Computed values

Crystal, Symmetry, Theory, Volume [Å³/atom], experiment
CuAu-ordered AlGaN2, P-4m2, r2SCAN, 11, -
CuCr2O4, I41/amd, r2SCAN, 10, "volume = 10.13 Å³/atom (295 K, diffraction)"